Simulation summary

NbNiGe [Pnma] / r2SCAN meta-GGA / V/N: 14.1 Å3/atom
Zn(NO3)2·2H2O [No. 14] / r2SCAN+D4 / V/N: 9.4 Å3/atom [measured: volume 9.81 Å³/atom (diffraction)]
manganese oxide (Mn5O8) [No. 12] / r2SCANh / V/N: 10.3 Å3/atom [measured: volume 10.42 Å³/atom (diffraction)]
Pd [Im-3m], no spin / r2SCAN meta-GGA / V/N: 15.0 Å3/atom [measured: Pd (Fm-3m): volume 14.75 Å³/atom (diffraction)]
3R-MoSe2 [R3m] / r2SCAN+rVV10 / V/N: 20.7 Å3/atom
Hf2GeSb3 [No. 115] / r2SCAN meta-GGA / V/N: 22.3 Å3/atom
Tb-Ni-In compound Tb2Ni2In [No. 65] / r2SCAN meta-GGA / V/N: 20.3 Å3/atom
C6H12O8·H2O [C2/c] / r2SCAN+rVV10 / V/N: 7.8 Å3/atom [measured: volume 8.22 Å³/atom (100 K, diffraction)]
Ta-Nb-Pt compound Ta2NbPt3 [No. 51] / r2SCAN meta-GGA / V/N: 16.2 Å3/atom
ordered Sc4.5Al1.5N [No. 123] / r2SCAN meta-GGA / V/N: 18.5 Å3/atom
Sr8BiAl11O24Se2 [No. 81] / HSE06 hybrid DFT / V/N: 18.1 Å3/atom
bismuth indium vanadium oxide (Bi7InV24O72) [No. 5] / r2SCAN meta-GGA / V/N: 15.2 Å3/atom
yttrium zirconium nitride (YZr3N4) [No. 221] / r2SCAN+rVV10 / V/N: 12.5 Å3/atom
Co3InN [Pm-3m] / r2SCAN meta-GGA / V/N: 11.2 Å3/atom
Al3BC3 [P63/mmc] / HSE06 hybrid DFT / V/N: 11.3 Å3/atom
NaCaMgFeSi4O12 [No. 5] / r2SCAN+U / V/N: 10.9 Å3/atom
dysprosium zirconium antimonide (DyZrSb) [No. 139] / r2SCAN meta-GGA / V/N: 25.2 Å3/atom
Zr-Ti-Mo compound ZrTiMo [No. 129] / r2SCAN meta-GGA / V/N: 18.5 Å3/atom
magnesium manganese oxide (Mg11Mn2O13) [No. 2] / r2SCAN+U / V/N: 9.6 Å3/atom
Al2S3 [P-3m1] / r2SCAN+rVV10 / V/N: 18.6 Å3/atom
Mg-Co-Ni compound MgCoNi [No. 74] / r2SCAN meta-GGA / V/N: 13.2 Å3/atom
calcium gallium tantalum oxide (Ca7GaTa32O88) [No. 1] / r2SCAN meta-GGA / V/N: 12.9 Å3/atom
ZnRu15C64O64 [C2/m] / r2SCAN+rVV10 / V/N: 15.2 Å3/atom
tantalum heminitride [No. 136] / r2SCAN meta-GGA / V/N: 13.5 Å3/atom